DFT results

With HSEsol, we obtain for the (11-20) delafossite AgInO2 surface (thickness t = 8.2 Å) a computed smallest direct gap of 1.656 eV. Measurements on bulk AgInO2 (3-layer polytype, R-3m) find a smallest direct gap of 3.0 eV (powder, diffuse reflectance).
With HSE03, we obtain for a two-dimensional (2D) nanosheet of S3Se5Sn4 [Pm] (2 monolayers) a computed band gap of 1.29 eV.
Calculations on the (11-20) BaCd2P2 surface [P-3m1] (thickness t = 4.5 Å) with PBE yield a computed smallest direct gap of 1.065 eV. In the lab, bulk BaCd2P2 (P-3m1) shows a band gap of 1.46 eV (powder, photoluminescence).
With MACE-MPA-0 (machine-learned potential), we obtain for a neutral Ti vacancy defect in SeTi [Pnma] (supercell size: 32 atoms, chemical potential limit: Ti-rich) a defect formation energy of 0.70 eV.